- HfZr2S3Se3 (#156): PET-MAD-S 1.6+D3(BJ) (machine-learned potential) ΔEf -1.73 eV per atom
- MgCdZn2Te4 (Cm), -1.5% biaxial strain in the (001) plane: DFT-LDA mean atomic volume 29.7 A^3/atom
- Ti4RhAl7 (#47): PET-OMat-S (machine-learned potential) lowest ω_opt(Γ) (< 0 if imaginary) 91.53 cm-1
- Sn2Ge5Si5 (#156): DFT-LDA mean atomic volume 22.5 A^3/atom
- PbZnTe2 (P-4m2): PET-OMAD-S (machine-learned potential) (remark: without LO-TO splitting) highest-frequency Γ mode without LO–TO splitting 158 cm-1
- CdHgS2 (P-4m2): r2SCAN meta-GGA bulk modulus B0 60 GPa
- Ag5Cl4Br (#12), ε_biax = +3% in the (001) plane: MACE-MPA-0 (machine-learned potential) E_strain 3.023 meV atom⁻¹, mean biaxial stress (tension positive) 0.658 GPa
- TiCuAl2 (#160): EAM (force field) bulk modulus B0 83 GPa
- anatase TiO2 (I41/amd): rSCAN mean atomic volume 11.4 A^3/atom [lab value: volume = 11.17 Å³/atom (diffraction)]
- GeSe (#194): rev-vdW-DF2 density of states within about 0.2 eV of the Fermi energy 0.138 states/eV per atom, G_VRH 31.01 GPa, Hill Young's modulus EH 78.60 GPa, energy relative to the Pnma phase 71.06 meV atom⁻¹, Poisson's ratio (Voigt–Reuss–Hill average) 0.267, polycrystalline longitudinal elastic wave velocity vl 4.219 km/s
- c-BN, [111] axis strained uniaxially by -3%: GFN1-xTB (tight binding) E_strain 16.55 meV atom⁻¹, tension-positive uniaxial stress -30.58 GPa
- Ba2ZrPbO6 (#123): MACE-MPA-0 (machine-learned potential) (remark: without LO-TO splitting) highest-frequency Γ mode without LO–TO splitting 634 cm-1
- PbGeO2 (#99): DFT-LDA CBM effective mass 0.29 m_e
- Y3CF5 (P-62m): SevenNet-l3i5 (machine-learned potential) lowest ω_opt(Γ) (< 0 if imaginary) -57.59 cm-1
- HfNiSi (#216), ε_biax = -1.5% in the (001) plane: GGA-PBE reciprocal of the direction-averaged inverse hole effective mass 0.627 m_e, E_strain 7.348 meV atom⁻¹, mean biaxial stress (tension positive) -4.667 GPa
- ZrSnHf2Si4O16 (#71), ε_biax = -1.2% in the (001) plane: GGA-PBE mean atomic volume 10.2 A^3/atom
- HfZr3O8 (#115), [001] axis strained uniaxially by +3.6%: GGA-PBEsol CBM effective mass 0.94 m_e
- wurtzite HgTe: PBE+D3(BJ) mean atomic volume 35.0 A^3/atom [lab value: HgTe (F-43m): volume = 34.01 Å³/atom (diffraction)]
- Ba2Ag2PBi (P-6m2): SevenNet-0 (machine-learned potential) bulk modulus B0 39 GPa
- Ge2C (#164): GGA-PBE density of states within about 0.2 eV of the Fermi energy 0.209 states/eV per atom
- LaYCr2O6 (#146), [0001] axis strained uniaxially by +2%: GGA-PBE mean strain normal to the load axis -0.170 %
- Sn4STe7 (P3m1), on the lattice of Mo4STe7: DFT-LDA density of states within about 0.4 eV of the Fermi energy 0.633 states/eV per atom
- InS (#12), (010) biaxial strain, ε∥ = +3%, ε⊥ = 0: DFT-LDA (remark: without LO-TO splitting) highest-frequency Γ mode without LO–TO splitting 278 cm-1 [lab value: unstrained InS (Pnnm): highest zone-centre phonon = 317.6 cm⁻¹ (single crystal, 300 K, Raman scattering)]
- MgNiF4 (Cmmm): GGA-PBEsol ΔEf -2.60 eV per atom
- Zr4RuPt3Si4 (#6): revPBE density of states within about 0.4 eV of the Fermi energy 0.515 states/eV per atom
- Bi2Sb2Se3Te3 (R3m), +1% uniaxial strain along [11-20]: PBE+D3(BJ) E_strain 0.525 meV atom⁻¹, tension-positive uniaxial stress 0.574 GPa
- Hf2Ti5N7 (#71), ε_biax = -3.6% in the (001) plane: GGA-PBEsol cell length a 2.932 Å, b lattice parameter 4.157 Å, cell parameter along the c axis 21.80 Å, density 8.681 g/cm^3, mean nearest-neighbour distance 2.079 Å, shortest Hf nearest-neighbour distance 2.079 Å
- FeSe, 2D sheet, uniaxial strain εxx = +1%, x ∥ shortest lattice vector: GGA-PBE (remark: doubtful) density of states within about 0.2 eV of the Fermi energy 0.711 states/eV per atom, E_strain 0.455 meV atom⁻¹, uniaxial stress as force per unit width (positive for tension) 0.466 N/m
- Cu3In3Sb2 (#25): GGA-PBE density 7.016 g/cm^3, mean nearest-neighbour distance 2.682 Å, cell length a 4.470 Å, b lattice parameter 8.235 Å, cell parameter along the c axis 5.007 Å, mean first-shell distance at the Cu site 2.783 Å
- In2Al3P3As2 (#160), ε_biax = +2.4% in the (0001) plane: SCAN reciprocal of the direction-averaged inverse hole effective mass 0.329 m_e
- Al3InO6 (Pc): r2SCAN meta-GGA calculated lowest direct band-gap energy E_dir 4.377 eV
- hexagonal close-packed Ta: GGA-PBEsol mean atomic volume 18.1 A^3/atom [lab value: Ta (P-421m): volume = 18.44 Å³/atom (295 K, diffraction)]